Computed values

monoclinic Ta₅Nb₃O₂₀ (space group C2/m, no. 12); DFT-r2SCAN; shear modulus: 75 GPa; Young's modulus: 196 GPa
orthorhombic calcium hafnate (space group Pnma, no. 62); HSEsol; magnetic moment: 0.0 μB per atom
trigonal CaMgBe₄N₄ (space group P3̄m1, no. 164); DFT-r2SCAN; magnetic moment: 0.0 μB per atom
triclinic Tl₁₅Sr₁₆AuBr₃₂Cl₁₆ (space group P1, no. 1); r2SCAN+rVV10; formation energy: -1.9 eV per atom
BaSO4 (space group I41/amd); DFT-r2SCAN; volume: 14 Å³ per atom; vs measured: BaSO4 (Pnma): volume = 14.45 Å³/atom (diffraction)
orthorhombic Mn₈Ge (space group Cmcm, no. 63); DFT-r2SCAN; energy above competing phases: 30 meV/atom; states at Fermi level: 0.46 per eV per atom
Ta4Co2N (space group Fd-3m), (311) surface; DFT-r2SCAN; surface energy: 3.1 J/m²
monoclinic HfSn₃O₈ (space group P2, no. 3); r2SCAN+rVV10; formation energy: -2.4 eV per atom
hexagonal W₂Be₃Si (space group P6₃/mmc, no. 194); DFT-r2SCAN; density: 10.74 g/cm³; energy above competing phases: 24 meV/atom; cohesive energy: 5.63 eV/atom; states at Fermi level: 0.26 per eV per atom
RbScTe2 (space group P63/mmc); r2SCAN+rVV10; bulk modulus: 34 GPa
rhombohedral europium orthoborate (space group R3̄c, no. 167); DFT-r2SCAN; bulk modulus: 124 GPa
LiLa2AsO6 (space group R-3); DFT-HSE06; formation energy: -2.7 eV per atom
tetragonal Ta₂Sb (space group P4/nmm, no. 129); r2SCAN+rVV10; formation energy: -0.1 eV per atom
monoclinic YAlBr₆ (space group C2/c, no. 15); an estimate of Ce³⁺'s light (PBEsol ΔSCF and a learned potential's force constants); estimated Stokes shift of Ce³⁺: 0.15 eV; estimated width of each of Ce³⁺'s two emission bands at 300 K: 148 meV
defect chalcopyrite CdAl2Se4 (space group I-4); DD-r2SCANH with spin-orbit coupling; excess of the least direct gap over the band gap by DD-r2SCANH: 0.00 eV
monoclinic NdBi₁₁SbOSe₇ (space group Cm, no. 8); DFT-r2SCAN (remark: 4f moments left out); magnetic moment: 0.0 μB per atom
Tb2MgS4 (space group Fd-3m); DFT-r2SCAN; binding energy of a hydrogen-like donor: 48.52 meV; orbital radius of a hydrogen-like donor: 11.8 Å; static permittivity that screens a point charge: 12.6
triclinic Gd₁₆Si₇O₃₆(AsO₄) (space group P1, no. 1); DFT-r2SCAN; bulk modulus: 137 GPa
monoclinic PdCrO₄ (space group C2/c, no. 15); r2SCAN+U; magnetic moment: 0.0 μB per atom
hexagonal YZrRe₃Os (space group P6₃mc, no. 186); DFT-r2SCAN; volume: 18 Å³ per atom
tetragonal Cd₂PCl (space group I4̄2d, no. 122); HSE06+D3; magnetic moment: 0.0 μB per atom
orthorhombic Sc₃Zr₆GaGe₇Te (space group Pmmn, no. 59); a learned potential, on a structure that the potential relaxed and DFT didn't; volume by a learned potential, on a structure that it relaxed and DFT didn't: 19.26 Å³ per atom; formation energy by a learned potential, on a structure that it relaxed and DFT didn't: -0.889 eV per atom; energy above rivals by a learned potential, on a structure that it relaxed and DFT didn't: 32 meV per atom
cubic NiV₃O₆ (space group Ia3̄, no. 206); DFT-r2SCAN; theoretical band gap: 0.0 eV
orthorhombic Ge₃I₄Br₂ (space group Fdd2, no. 43); DFT-HSE06; theoretical band gap: 2.7 eV